First-principles data

In the lab, Gd2O3 (C2/m) shows an optical gap of 5.1 eV (roughly, at an unstated temperature, by electron energy-loss spectroscopy, on a thinned polycrystal). At the DD-PBE0 level, monoclinic Gd2O3 (space group C2/m) shows a calculated widest gap near the Fermi level of 5.432 eV, a calculated gap between filled and empty levels of 5.432 eV and a largest spin moment on one atom of 6.918 μB. At the HSE06 level, the (10-10) surface of Y3PdZn3Ge2 (space group P-62m) (5.9 Å film) shows a density of states within about 0.2 eV of the Fermi level of 0.443 states/eV per atom. According to LDA, Pt2Co (space group P-62m) has a magnetic moment of 0.90 μB/atom. According to PBEsol, Sb at the Sc position in ZrScS (space group P4/nmm) (1/8 substitution) has a density of states within about 0.4 eV of the Fermi level of 0.688 states/eV per atom.